First-principles data

| Compound | Symmetry | System | expt. | Method | Remark | Result |
|---|---|---|---|---|---|---|
| monoclinic Hg<sub>2</sub>Sn<sub>2</sub>Bi<sub>3</sub>As | C2 | - | - | rSCAN | doubtful: it includes the strain energy of another functional's geometry | alloy formation enthalpy from the I-42d parent compounds HgSnAs<sub>2</sub> and HgSnBi<sub>2</sub> 2.885 meV/atom |
| triclinic Hf<sub>2</sub>Ti<sub>2</sub>Se<sub>3</sub>S<sub>5</sub> | P1 | - | - | DFT (LDA) | doubtful: it includes the strain energy of another functional's geometry | formation enthalpy -1.56 eV per atom |
| orthorhombic Rb<sub>2</sub>PdCl<sub>3</sub>Br | Amm2 | - | - | DFT-PBEsol | - | Debye temperature (elastic) 151.9 K |
| Pd2Cu2Zn | I4/mmm | - | - | PET-OMat-S (machine-learned potential) | - | volume 13.6 Å^3/atom |
| monoclinic Tl<sub>3</sub>Ga<sub>3</sub>SSe<sub>5</sub> | Cm | - | - | HSE06+D3(BJ) | - | calculated direct band gap 0.718 eV |
| trigonal V<sub>3</sub>MoS<sub>5</sub>Se<sub>3</sub> | P3m1 | - | - | DFT-PBEsol | - | net magnetic moment μ 0.20 Bohr magnetons per atom |
| NiCuSn4 | P4/mmm | - | - | DFT (LDA) | without LO-TO splitting | highest-frequency Γ mode without LO–TO splitting 177 cm^-1 |
| Rb2AsF5 | I4mm | - | - | GW (G₀W₀@LDA) | - | calculated direct band gap 8.263 eV |
| Ga2PSb | R3m | -2.4% uniaxial strain along [0001] | - | DFT-r2SCAN | - | average strain perpendicular to the loading direction 0.489 % |
| tetragonal RbLiWO<sub>4</sub> | I-4 | - | - | DFT-HSE06 | - | calculated direct band gap 6.535 eV |
| orthorhombic SrCaAg<sub>2</sub>Cu<sub>2</sub>Si<sub>4</sub> | C222 | - | - | DFT-HSE06 | - | volume 18.4 Å^3/atom |
| 3C-SiC | F-43m | (111) biaxial strain, ε<sub>∥</sub> = +1%, ε<sub>⊥</sub> = 0 | unstrained SiC (3C (zinc blende), F-43m): highest zone-centre phonon = 797.5 cm⁻¹ (292 K, FTIR reflectance) | DFT-PBEsol | without LO-TO splitting | highest-frequency Γ mode without LO–TO splitting 780 cm^-1 |
| hexagonal Ti<sub>6</sub>AgAl | P-6m2 | - | - | PET-OMat-S (machine-learned potential) | without LO-TO splitting | highest-frequency Γ mode without LO–TO splitting 295 cm^-1 |
| Si2CGe | P63mc | -2.25% biaxial strain in the (0001) plane, other dimensions held | - | DFT-r2SCAN | - | mean NN distance 2.017 Å; minimum distance from Si to its nearest neighbors 1.903 Å; distance from Si to its farthest first-shell neighbor 2.022 Å |
| tetragonal Zr<sub>8</sub>Pt<sub>2</sub>AgAu | I4/mmm | -0.8% isotropic strain within the (100) plane | - | DFT (LDA) | - | average DOS within approximately ±0.4 eV of the Fermi level 0.669 states/eV per atom |
| CaMnBr4Cl2 | C2 | - | - | DFT (LDA) | doubtful: it includes the strain energy of another functional's geometry | formation enthalpy -1.57 eV per atom |
| Y4MoAl3 | I4/mmm | - | - | PET-OMat-S (machine-learned potential) | - | volume 23.2 Å^3/atom |
| MoAgGa₂ | #123 | - | - | DFT-r2SCAN | - | ρ(300 K) 24.2 μΩ-cm |
| Ir3Sn2Pb | R32 | - | - | PET-OMat-S (machine-learned potential) | - | formation enthalpy -0.06 eV per atom |
| orthorhombic NiGe | Pnma | -1% uniaxial strain along [001] | - | HSEsol | - | calculated bandgap 0.00 eV |
| half-Heusler TiIrSb | - | - | - | DFT-PBEsol | - | Voigt–Reuss–Hill shear modulus 67.90 GPa; Young's modulus E in the Hill approximation 180.2 GPa; C<sub>11</sub> 254.4 GPa; C<sub>12</sub> 132.8 GPa; C<sub>44</sub> 73.11 GPa; maximum zone-centre vibrational frequency of the computational cell 281.2 cm^-1 |
| Be2CdZn3Se6 | P3m1 | - | - | DFT-PBEsol | - | C<sub>13</sub> 38.51 GPa; C<sub>33</sub> 141.5 GPa; C<sub>44</sub> 24.55 GPa; ν<sub>H</sub> 0.305; polycrystalline longitudinal sound velocity 4.465 km s⁻¹; shear sound speed (polycrystalline) 2.365 km s⁻¹ |
| ilmenite-type LiNbO3 | R-3 | +2% biaxial strain in the (11-20) plane | unstrained LiNbO3 (R-3): highest zone-centre phonon = 738 cm⁻¹ (powder, Raman scattering) | CHGNet 0.3.0 (machine-learned potential) | without LO-TO splitting | highest-frequency Γ mode without LO–TO splitting 704 cm^-1 |
| rhombohedral Y<sub>2</sub>CBr<sub>2</sub> | R-3m | +3.6% [11-20]/[0001] shear strain | - | DFT (LDA) | - | calculated bandgap 0.77 eV |